First-principles data

According to B1WC, MnNaCs₂H₆ [P3̄m1, #164] ((0001) plane strained biaxially by +1.5%) has a maximum site-projected spin moment of 2.107 μB.
According to PBEsol, C15 Ni₂La has a bulk modulus B_0 of 118 GPa.
According to LDA, CoCu [Pm-3m] (at 10 GPa) has a net spin moment of 0.71 μB per atom.
At the PET-MAD-S 1.6 (machine-learned potential) level, Ag₂LiPt₅ [I4/mmm, #139] shows an isotropic shear modulus μ (Hill approximation) of 51.73 GPa, an E_VRH of 139.8 GPa, an elastic constant C11 of 203.5 GPa, an elastic constant C12 of 143.0 GPa, an elastic constant C13 of 128.4 GPa and an elastic constant C33 of 203.6 GPa.
At the G0W0+BSE level, C4Cl4S3 [P-1] (at 3 GPa) shows an E_b (lowest direct exciton) of 1.300 eV and a refractive index n at 589 nm with electron-hole interaction of 2.104.
According to r2SCAN+D3(BJ), Mo₃TaSe₈ [P6̄m2, #187] ((0001) plane strained biaxially by +1.6%) has a volume per atom of 21.4 A^3/atom.
At the SCAN level, PbMgSe₂ [I4̄2d, #122] (remark: doubtful: it includes the strain energy of another functional's geometry) shows a formation energy per atom of -0.87 eV atom⁻¹.
According to WC, CdCu₂O₄ [I4₁/a, #88] has a calculated E_g^dir of 0.302 eV.
According to HSE12s, SnAlCuSc [Pmmm, #47] has a calculated bandgap energy of 0.00 eV.
At the ωB97X level, YbKBr₃ [Pm3̄m, #221] ((111) plane strained biaxially by +0.75%) shows a volume per atom of 36.5 A^3/atom.
At the r2SCAN level, MnCaAs [P4/nmm, #129] (under an applied pressure of 4.5 GPa) shows a near-Fermi-level density of states (DOS, window half-width ≈ 0.2 eV) of 0.364 states/eV per atom, a spin polarisation near the Fermi level of -83.67 % and a maximum site-projected spin moment of 3.946 μB.
According to SevenNet-l3i5 (machine-learned potential), CoTiSi [Pnma, #62] ((001) plane strained biaxially by -1.6%) has a volume per atom of 12.8 A^3/atom.
At the SevenNet-l3i5 (machine-learned potential) level, VBiF₆ [R3̄, #148] shows an elastic constant C44 of 9.79 GPa, a ν_VRH of -0.012, a polycrystalline longitudinal elastic wave velocity v_l of 2.126 km/s, a polycrystalline shear wave velocity of 1.512 km/s and a Debye temperature derived from elastic moduli of 187.6 K.
At the evGW0@r2SCAN level, CdAg₃KC₆N₆ [P312, #149] shows a calculated bandgap energy of 5.35 eV.
At the r2SCAN level, PtPdHgIn [Pmmm] (at 16 GPa) (remark: doubtful) shows a mean Fermi speed of 7.366 10⁵ m/s.
At the r2SCAN level, AgC₂N₃ [Pnma, #62] ((100) plane strained biaxially by -2.4%) shows a longest N–X distance (X = first-shell neighbor) of 1.287 Å and a perpendicular strain ε_⊥ along the (100) normal of 1.601 %.
According to WC, Nb₆Co [I4/mmm, #139] (+1.5% strain along [001], no Poisson relaxation) has a calculated bandgap energy of 0.00 eV.
According to PBEsol, PaRu2In [Fm-3m] (-1.6% biaxial strain in the (001) plane) has a min. optical phonon freq. at Γ (imag. as negative) of 100.4 cm-1.
According to OFR2, Pt₃Cr [P6₃/mmc, #194] (moments alternating up-down-up-down) has a maximum site-projected spin moment of 2.891 μB. In the lab, Pt3Cr (Pm-3m) shows an ordered moment of 2.88 μB (for Cr, polarized neutron diffraction).
According to HSE06, Zr₂La₂O₇ [Fd3̄m, #227] ((001) plane strained biaxially by -1%) has a calculated E_g^dir of 5.617 eV, an E(ε) − E(0) of 2.817 meV atom⁻¹ and an average in-plane stress (tensile positive) of -3.204 GPa.
At the LDA level, InLuSr₂Te₄ [P2/m, #10] shows a calculated bandgap energy of 0.00 eV.
At the r2SCAN level, MnFePt2Ni4 [Pmm2] shows a net spin moment of 1.33 μB per atom.
At the HSE06 level, AlIrMnNb [F4̄3m, #216] shows an isotropic shear modulus μ (Hill approximation) of 148.7 GPa, an E_VRH of 371.1 GPa, an elastic constant C11 of 423.2 GPa, an elastic constant C12 of 156.6 GPa, an elastic constant C44 of 159.9 GPa and a ν_VRH of 0.248.
According to PET-OMat-S (machine-learned potential), PtK₄P₂ [R3̄m, #166] has a min. optical phonon freq. at Γ (imag. as negative) of 58.13 cm-1.
At the r2SCAN level, In₂BNP₂ [Cm, #8] shows a formation energy per atom of -0.17 eV atom⁻¹.
At the PBEsol level, In4GeO4 [Cmc21] shows a calculated bandgap energy of 0.59 eV.
According to PBEsol, WTeO6 [P-3] has a volume per atom of 12.3 A^3/atom.
At the mBEEF level, InAg₄Ba₂Si₃ [P4̄m2, #115] shows a volume per atom of 23.0 A^3/atom.
According to MS2, CdBa₂O₃ [I4/mmm, #139] has a harmonic average of the effective mass of holes over crystal directions of 1.046 m₀.
According to r2SCAN, Al₂Co₂Ir₂MnHf [P4̄m2, #115] has a net spin moment of 0.63 μB per atom.
At the PBEsol level, SnCdPb₂S₄ [P4/mmm, #123] shows a near-Fermi-level density of states (DOS, window half-width ≈ 0.4 eV) of 0.065 states/eV per atom and a total-energy difference E − E(ordered P4mm) of 11.99 meV atom⁻¹.
According to PBEsol, ZnMg₃CsPAs₂ [Pmm2, #25] ((010) plane strained biaxially by -0.5%) has a calculated bandgap energy of 0.91 eV.